Computed values

compound & symmetry & method & remark & result & expt. \\
\hline
CeCl₂F₆ & C2 & r²SCAN+rVV10 & - & signed distance to the hull of all other phases (positive above) 108 meV per atom & - \\
FeAsTe & P2₁/c & HSE06 & - & computed direct band gap 1.61 eV & - \\
Ca3Hg4Po & R-3m & PBEsol & - & minimum plasma frequency over all directions 0.79 eV; plasma frequency maximized over polarization directions 3.56 eV; RMS Fermi velocity vF,rms 4.97 10⁵ m/s; ρλ product 33.4 10⁻¹⁶ Ω m²; ρλ along the best axis 23.2 10⁻¹⁶ Ω m²; resistivity times electron mean free path along the axis where the product is largest 277.7 10⁻¹⁶ Ω m² & - \\
YAg₄ & I4/m & r²SCAN, from the Fermi surface & - & mean intraband plasma frequency 4.51 eV & - \\
KBaN & F4̄3m & r2SCAN & - & volumetric mass density 4.32 g/cm³; signed distance to the hull of all other phases (positive above) 350 meV per atom; cohesive energy per atom 2.63 eV per atom & - \\
Cd₅SbTe₄ & I4̄m2 & r²SCAN+rVV10 & - & volumetric mass density 5.77 g/cm³; signed distance to the hull of all other phases (positive above) 68 meV per atom; cohesive energy per atom 2.29 eV per atom; Fermi-level density of states 0.16 per eV per atom & - \\
Ba3Ga3TaSi2O14 & P321 & r²SCAN, of the electrons alone, at long wavelengths & - & index of refraction 1.820; linear birefringence 0.044 & - \\
MnPdAs₂ & P3̄m1 & r2SCAN & - & net magnetic moment μ 0.0 μB/atom & - \\
Li₆Pt₇Al₁₆ & Fm3̄m & PBEsol & - & atomic volume 16 A^3/atom & - \\
CaYPd₄Au₂ & P4/mmm & r2SCAN & - & signed distance to the hull of all other phases (positive above) -1 meV per atom; Fermi-level density of states 0.17 per eV per atom & - \\
Sr(NO3)2 & Pa-3 & HSE06 & - & computed direct band gap 5.87 eV & - \\
Lu₂AsBr₂ & P3̄m1 & rev-vdW-DF2 & - & volumetric mass density 7.37 g/cm³; signed distance to the hull of all other phases (positive above) -46 meV per atom; Fermi-level density of states 0.25 per eV per atom & - \\
Rb4ZnO3 & P-1 & r²SCAN+rVV10 & - & volumetric mass density 4.33 g/cm³; signed distance to the hull of all other phases (positive above) -19 meV per atom; cohesive energy per atom 3.07 eV per atom & - \\
Hg₂InNbF₆ & R3 & r2SCAN & - & net magnetic moment μ 0.0 μB/atom & - \\
Ag₂HgTeI₂ & Cmc2₁ & HSE06 with spin-orbit coupling & - & bandgap calculated using HSE06 with SOC 2.08 eV; spin splitting at the top of the valence band with the HSE06 hybrid functional 63 meV; CBM spin splitting (HSE06) 27 meV; αR (CBM, HSE06) 0.28 eV Å; fraction of the CBM spin texture along a single axis (HSE06) 88 %; overall single-axis fraction of the CBM spin texture (HSE06) 88 % & - \\
tin(II) selenide & Ama2 & r2SCAN & - & effective mass of electrons 0.21 m₀ & - \\
HoCuSnCl₆ & P3 & r2SCAN & 4f levels left out & computed bandgap 2.7 eV & - \\
ZrBeB & Pmma & r2SCAN & - & formation energy -0.6 eV per atom & - \\
double perovskite Cs₂NaInF₆ & - & r2SCAN & - & formation energy -3.0 eV per atom & - \\
SrCa(TeO₃)₂ & P2₁/c & r2SCAN & - & net magnetic moment μ 0.0 μB/atom & - \\
CaSc₂CuC₄ & Immm & PBE & - & net magnetic moment μ 0.0 μB/atom & - \\
Nb₅Pd₄P₄ & I4/m & r2SCAN & - & atomic volume 15 A^3/atom & volume = 14.86 Å³/atom (295 K, diffraction) \\
LiSc₃O₄ & I4/mmm & r2SCAN & - & current spin polarization (I_maj − I_min)/(I_maj + I_min) 0.0 %; minimum plasma frequency over all directions 3.73 eV; plasma frequency maximized over polarization directions 5.67 eV; ρλ product 11.9 10⁻¹⁶ Ω m²; ρλ along the best axis 9.9 10⁻¹⁶ Ω m²; resistivity times electron mean free path along the axis where the product is largest 20.2 10⁻¹⁶ Ω m² & - \\
Sr₂SiP₄ & I4̄2d & HSE06 & - & computed direct band gap 1.54 eV & - \\